We ran mTASK on NaTlFe<sub>2</sub>Se<sub>4</sub> (C2) (at the lattice parameters of NaTlFe<sub>2</sub>S<sub>4</sub>) and found that its net magnetization is 0.0 Bohr magnetons per atom.
We ran r2SCAN on Ce<sub>3</sub>Ni<sub>2</sub>O<sub>6</sub> (I4/mmm) (remark: doubtful) and found that its net magnetization is 0.4 Bohr magnetons per atom.
We ran HISS on LiCo<sub>2</sub>Si (Fm-3m) (at the lattice parameters of LiRh<sub>2</sub>Si) and found that its net magnetization is 0.9 Bohr magnetons per atom.
We ran r²SCAN+SOC on FeGa (Pm-3m) and found that its net magnetization is 1.1 Bohr magnetons per atom.
We ran PBEsol+SOC on CrNiO3 (R-3) and found that its net magnetization is 0.0 Bohr magnetons per atom.
We ran AM05 on VRhPtZn (I-4m2) and found that its net magnetization is 0.1 Bohr magnetons per atom.
We ran PBEsol+SOC on Fe<sub>3</sub>PbSi<sub>2</sub> (P-6m2) and found that its net magnetization is 0.8 Bohr magnetons per atom.
We ran HSE06 on Sc3CoIn2 (P4/mmm) (+2.4% biaxial strain in the (110) plane) and found that its net magnetization is 0.1 Bohr magnetons per atom.
We ran r2SCAN on MnCoPtNi (Pmmm) ((001) biaxial strain, ε = -1.5%) and found that its net magnetization is 1.7 Bohr magnetons per atom.
When FeCd2 (Cmcm) (on the lattice of FeZn2) is calculated with r2SCAN, the net magnetization is 0.8 Bohr magnetons per atom.
We ran HSE06 on MnFeInGa (Pmmm) (under biaxial strain of -3% in the (010) plane, other dimensions fixed) and found that its net magnetization is 1.7 Bohr magnetons per atom.
We ran HSE12s on wolframite-type NiMoO<sub>4</sub> (P2/c) ((010) biaxial strain, ε = -1%) (remark: not the ground state) and found that its net magnetization is 0.3 Bohr magnetons per atom.
We ran v2-sregTM on TmBi<sub>2</sub>O<sub>4</sub>Br (P4/mmm) ((001) biaxial strain, ε = +1.5%) and found that its net magnetization is 0.2 Bohr magnetons per atom.
As measured, unstrained Mn2CoIn (F-43m) has a saturation moment per atom of 0.475 μB (polycrystal, 5 K, SQUID). When Mn<sub>2</sub>CoIn (F-43m) (under biaxial strain of -1.5% in the (111) plane, other dimensions fixed) is calculated with r²SCAN+rVV10 (remark: not the ground state), the net magnetization is 2.0 Bohr magnetons per atom.
We ran SCAN on MnBi<sub>2</sub>O<sub>6</sub> (P-31m) (remark: not the ground state) and found that its net magnetization is 0.3 Bohr magnetons per atom.
As measured, unstrained Co2FeAl (Fm-3m) has a saturation moment per atom of 1.317 μB. We ran r2SCAN on L21 Co<sub>2</sub>FeAl (uniaxial strain ∥ [111]: +1.5%) and found that its net magnetization is 1.3 Bohr magnetons per atom.